First-principles data

[DFT (r2SCAN)] zincblende InP (F-43m): shear modulus = 34 GPa, elastic modulus = 88 GPa; vs measured: shear modulus = 36.5 GPa (zincblende, isotropic polycrystal average), Young's modulus = 89 GPa
[DFT (r2SCAN)] NiYP2 (Pnma): formation energy per atom = -1.08 eV/atom
[hybrid DFT (HSE06)] HfP2S6 (Fdd2): calculated E_g (direct) = 3.38 eV
[DFT (r2SCAN)] α-Al2O3 (R-3c): volume = 8.5 A^3/atom; vs measured: volume = 8.47 Å³/atom (300 K, diffraction)
[DFT (r2SCAN)] Rh2Sm2Li (Immm): mass per unit volume = 8.34 g/cm3, decomposition energy ΔE_d (compound minus competing phases) = 2 meV per atom, total density of states (TDOS) at E_F = 0.50 per eV per atom
[DFT (r2SCAN)] TlSbTe2 (R-3m): compression modulus = 33 GPa
[the RPA on formation and cohesion (on r2SCAN's orbitals)] TlCdLa (P63/mmc): random-phase-approximation (RPA) formation energy = -0.40 eV/atom
[r2SCAN+rVV10] BaLi2GeSe4 (I-42m): volume = 25.4 A^3/atom
[DFT (r2SCAN)] MnK6S4 (P63mc): magnetic moment = 0.00 μB/atom
[derived from the RPA on the spins' coupling (on r2SCAN+U's orbitals)] Mn2VO7P (Cm) (remark: too small to rank the orders): RPA energy of the ferromagnetic state relative to the most stable antiparallel order = 1.7 meV per magnetic atom
[r2SCAN+rVV10] Zn3CdSe4 (P-43m): compression modulus = 64 GPa
[the RPA on formation and cohesion (on r2SCAN's orbitals)] SbTeBr (P3m1): random-phase-approximation (RPA) formation energy = -0.36 eV/atom, RPA atomization energy per atom = 2.40 eV/atom
[DFT (r2SCAN)] PdMg5 (P-62m): mass per unit volume = 3.25 g/cm3, decomposition energy ΔE_d (compound minus competing phases) = 61 meV per atom, cohesive energy of the solid = 2.34 eV/atom, total density of states (TDOS) at E_F = 0.36 per eV per atom
[diffusion Monte Carlo on cohesion (with LDA's fixed nodes, against r2SCAN)] Ba2KIO6 (Fm-3m): DMC correction to the cohesive energy = -0.10 eV/atom
[hybrid DFT (HSE06)] zircon-type VYO4: calculated E_g (direct) = 4.49 eV; vs measured: band gap = 3.5 eV
[r2SCANh] Zn3N2 (Ia-3): calculated band-gap energy = 0.77 eV; vs measured: Zn3N2 (cubic anti-bixbyite, Ia-3): band gap = 1.2 eV (film, optical transmittance and reflectance)
[DFT (r2SCAN)] TiCs2S3 (Cmcm): formation energy per atom = -1.64 eV/atom
[DFT (r2SCAN)] Ni2Sr3O6 (I4/mmm): maximum atomic magnetic moment μ_max = 0.84 μ_B, saturation magnetisation μ_0M_s = 0.00 T, absolute value of the spin polarization at E_F = 0.00 %, FM stabilisation energy against the most favourable competing order = -5 meV per magnetic atom
[DFT (r2SCAN)] GaPdY (Pnma): compression modulus = 104 GPa
[DFT (r2SCAN)] BaSiO3 (P21/c): shear modulus = 35 GPa, elastic modulus = 90 GPa
[the RPA on formation and cohesion (on r2SCAN's orbitals)] BeOs3Ti4 (Im-3m) (remark: from hcp Ti): random-phase-approximation (RPA) formation energy = -0.57 eV/atom
[r2SCAN+rVV10] Hf3Te2 (I4/mmm): volume = 24.8 A^3/atom
[DFT (r2SCAN)] SnBaO3 (R-3), (0001) facet: γ_surf = 0.50 J/m^2
[hybrid DFT (HSE06)] Ba3CrO6 (Cmc21): magnetic moment = 0.00 μB/atom